Q: What does DFT (PBEsol) give for rock-salt MgSe (Fm-3m) (+3.6% shear strain between [110] and [001])?
A: The longitudinal speed of sound in a polycrystal is 5.412 km/s, the transverse speed of sound in a polycrystal is 3.232 km/s and the elastic Debye temperature is 390.9 K.

Q: What does RPBE give for Al3P2Sb (I-4m2)?
A: The calculated band gap is 1.08 eV.

Q: What does DFT (PBE) give for TiCoCu2 (P4mm) (remark: doubtful)?
A: The density of states within about 0.2 eV of the Fermi level is 0.571 states/eV per atom.

Q: What does DFT (PBE) give for GaAl2AsN4 (I-42m)?
A: The density of states within about 0.2 eV of the Fermi level is 0.102 states/eV per atom.

Q: What does GFN1-xTB (tight binding) give for cubic BN (at 2 GPa)?
A: The calculated band gap is 9.82 eV.
In the lab, BN (zinc blende, F-43m) at ambient pressure shows a band gap of 6.1 eV (indirect).

Q: What does r2SCAN meta-GGA give for SrMg2Sb2 (P-3m1) (+1% biaxial strain in the (0001) plane)?
A: The volume is 30.9 Å³ per atom.
As measured, unstrained SrMg2Sb2 (P-3m1) has a volume of 29.96 Å³/atom (diffraction).

Task: estimate the DFT-LDA result for RhNiAl2 (P4/mmm).
Answer: volume 12.2 Å³ per atom

Q: What does DFT (PBEsol) give for CrB-type NiB?
A: The density of states within about 0.2 eV of the Fermi level is 0.285 states/eV per atom, the mean Fermi velocity is 4.538 10⁵ m/s, the Drude plasma energy (mean over directions) is 4.916 eV and the resistivity times mean free path, ρλ (mean over directions) is 11.02 10⁻¹⁶ Ω m².

Q: What does HSE06@PBE give for antifluorite K2S (+2% uniaxial strain along [111])?
A: The calculated band gap is 3.32 eV.

Task: estimate the DFT-LDA result for α-CuGaO2 (+2% biaxial strain in the (0001) plane).
Answer: calculated smallest direct gap 1.839 eV
Measurements on unstrained CuGaO2 (Pna21) find a band gap of 1.47 eV (powder, diffuse reflectance absorption edge).

Q: What does DFT (PBEsol) give for BeZnSe2 (R3m) (+1.5% biaxial strain in the (0001) plane)?
A: The strain normal to the (0001) plane is -0.808 %.

Task: estimate the DFT (PBEsol) result for YCuO2 (R-3m) (on the lattice of LaCuO2).
Answer: hole mass (harmonic mean over directions) 1.660 m_e

Task: estimate the r2SCAN meta-GGA result for AgAl3 (Cmmm).
Answer: volume 16.3 Å³ per atom

Task: estimate the DFT (PBEsol) result for PbMgSe2 (R-3m).
Answer: formation energy -0.87 eV per atom

Q: What does DFT (PBEsol) give for Li3P (Fm-3m)?
A: The elastic constant C44 is 67.31 GPa, the Poisson's ratio (Hill average) is 0.162, the longitudinal speed of sound in a polycrystal is 7.677 km/s, the transverse speed of sound in a polycrystal is 4.875 km/s and the elastic Debye temperature is 682.3 K.

Task: estimate the vdW-DF-cx result for AuAgCd2 (Fm-3m).
Answer: bulk modulus 111 GPa

Q: What does DFT-LDA give for B1 RbF (remark: doubtful)?
A: The hole mass (harmonic mean over directions) is 2.215 m_e.

Task: estimate the DFT (PBEsol) result for TaTiRh6 (Fm-3m).
Answer: density of states within about 0.4 eV of the Fermi level 0.717 states/eV per atom, shear modulus (Hill average) 160.7 GPa, Young's modulus (Hill average) 404.1 GPa, highest zone-centre vibration of the computed cell 273.8 cm⁻¹, energy of mixing from TiRh3 and TaRh3 in the Pm-3m structure -3.968 meV/atom and Poisson's ratio (Hill average) 0.257

Q: What does DFT (PBEsol) give for ordered AlAs0.5Sb0.5 (P-4m2) (+2% biaxial strain in the (001) plane)?
A: The transverse speed of sound in a polycrystal is 2.894 km/s and the elastic Debye temperature is 321.5 K.

Q: What does DFT (PBEsol) give for TaMo (Pm-3m)?
A: The formation energy is -0.19 eV per atom.

Task: estimate the CHGNet 0.3.0+D3(BJ) (machine-learned potential) result for PbMg2N2 (P-3m1) (on the lattice of CaMg2N2).
Answer: lowest optical phonon at the zone centre (negative if imaginary) 109.4 cm⁻¹

Task: estimate the PBEsol on HSE06 bands + spin-orbit coupling result for 3C-SiC (F-43m) (at 10 GPa).
Answer: electron mobility at 300 K (mean over directions) 2195 cm²/(V s) and hole mobility at 300 K (mean over directions) 155.8 cm²/(V s)
In the lab, SiC (3C, F-43m) at ambient pressure shows a hole mobility of 0.004 m²/(V s) (300 K). In the lab, SiC (F-43m) at ambient pressure shows an electron mobility of 800 cm²/(V s) (295 K, Hall mobility).

Q: What does DFT-LDA give for ordered K0.25Na0.75I (Pm-3m)?
A: The electron effective mass is 0.27 electron masses.

Task: estimate the DFT (PBEsol) result for TiWRuIr (P4mm) (on the lattice of TiWRuCu).
Answer: density of states within about 0.2 eV of the Fermi level 1.080 states/eV per atom, mean Fermi velocity 2.708 10⁵ m/s, Drude plasma energy (mean over directions) 4.245 eV, Drude plasma energy (in the basal plane) 4.896 eV, Drude plasma energy (along c) 2.477 eV and resistivity times mean free path, ρλ (mean over directions) 10.42 10⁻¹⁶ Ω m²

Task: estimate the GLLB-SC result for rhombohedral GeTe.
Answer: calculated band gap 0.88 eV
Measurements on GeTe (R3m) find an optical gap of 0.8 eV (crystalline, approximate absorption edge, probably Burstein-shifted above the true gap).

Task: estimate the DFT (PBEsol) result for K3P (Fm-3m).
Answer: Poisson's ratio (Hill average) 0.289

Q: What does DFT (PBEsol) give for alpha-Sc (at 4.5 GPa)?
A: The phonon-limited resistivity at 300 K is 39.2 μΩ cm.
In experiments on Sc (P63/mmc) at ambient pressure, the resistivity is 61 μΩ cm (295 K).

Q: What does DFT (PBEsol) give for AgAuSn (I4/mmm)?
A: The volume is 19.7 Å³ per atom.

Q: What does DFT-LDA give for SbIn (Pm-3m) (on the lattice of RhIn) (remark: doubtful)?
A: The density of states within about 0.2 eV of the Fermi level is 0.370 states/eV per atom.

Q: What does DFT (PBEsol) give for cubic Li3Bi?
A: The volume is 18.3 Å³ per atom.

Q: What does PET-OMAD-S (machine-learned potential) give for NbVFe2Sb2 (P-4m2)?
A: The shear modulus (Hill average) is 53.56 GPa, the Young's modulus (Hill average) is 146.1 GPa, the highest zone-centre vibration of the computed cell is 326.5 cm⁻¹, the energy of mixing from NbFeSb and VFeSb in the F-43m structure is 10.36 meV/atom, the Poisson's ratio (Hill average) is 0.364 and the longitudinal speed of sound in a polycrystal is 5.454 km/s.

Q: What does DFT-LDA give for YScN2 (P-4m2) (remark: without LO-TO splitting)?
A: The highest zone-center phonon is 596 cm⁻¹.